Q: What does r2SCAN+rVV10 give for ThOTe [P4/nmm] (remark: without LO-TO splitting)?
A: The top optical phonon is 409 cm-1.

Q: What does r²SCAN give for RhO(OH) [Pmn21]?
A: The calculated band gap is 1.37 eV.

Q: What does r²SCAN give for RbZnN₃O₆ [#146]?
A: The density is 3.48 g/cm³ and the cohesive energy is 3.75 eV/atom.

In experiments on KClO3 (P21/m), the volume is 17.05 Å³/atom (diffraction).
Task: estimate the HSE06 result for KClO₃ [#160].
Answer: volume 17.5 Å³/atom